First-principles data

Compound  Symmetry  Functional  Result  experiment
magnesium telluride  P4$_{2}$/mnm  r²SCAN+rVV10  average volume per atom 34.8 Å³/atom  MgTe (P63mc): volume 33.00 Å³/atom (diffraction)
TeS2  P-3m1  optB86b-vdW  net magnetic moment μ 0.00 μB/atom  -
SrSnTe2  R-3m  DFT-r2SCAN  calculated lowest direct bandgap 1.48 eV  -
Th$_{3}$Co$_{3}$Sb$_{4}$  I$\bar{4}$3d  r²SCAN+rVV10  crystallographic density D$_{x}$ 10.24 g/cc; signed distance to the hull of all other phases (positive above) 56 meV per atom; E$_{coh}$ per atom 5.25 eV/atom; Fermi-level density of states 0.88 per eV per atom  -